DFT results

GaMn2C MAX phase was studied in r2SCAN meta-GGA, where its net magnetic moment μ equals 0.0 μB/atom.

Within r2SCAN+rVV10, TlGaI4 (P21/c) is found to have an E_form of -0.6 eV/atom.

AlLaCaGeO6 (R3) was studied in r2SCAN meta-GGA, where its V/N equals 11 Å^3/atom.

Within HSE06 hybrid DFT, sinhalite (AlMgBO4) is found to have a V/N of 9 Å^3/atom. When it is measured, the volume is 8.66 Å³/atom (diffraction).